Calculated properties

PET-OMAD-S+D3(BJ) (machine-learned potential) run on ordered AlP0.2Sb0.8 (space group R3m, #160), under 3 GPa pressure finished: mean atomic volume = 25 Å³ per atom
PET-OMAD-S (machine-learned potential) run on AlBN2 (space group P-4m2, #115), under 4 GPa pressure finished: mean atomic volume = 8 Å³ per atom
DFT (r2SCAN) run on AgGaSe2 (space group C2, #5) finished: mean atomic volume = 25 Å³ per atom [measured: AgGaSe2 (I-42d): volume 24.42 Å³/atom (diffraction)]
DFT (r2SCAN) run on MgCdZn4Te6 (space group P3m1) finished: mean atomic volume = 30 Å³ per atom
DFT (r2SCAN) run on 1T-PtTe2 finished: mean atomic volume = 26 Å³ per atom [measured: volume 24.43 Å³/atom (diffraction)]
DFT (r2SCAN) run on ScGe2SbSeS4 (space group Cm, #8) finished: mean atomic volume = 24 Å³ per atom
PET-OMat-S (machine-learned potential) run on CuSn2Sb (space group R-3m, #166) finished: mean atomic volume = 24 Å³ per atom
DFT (PBEsol) run on KIrS2 (space group R3m, #160) finished: mean atomic volume = 20 Å³ per atom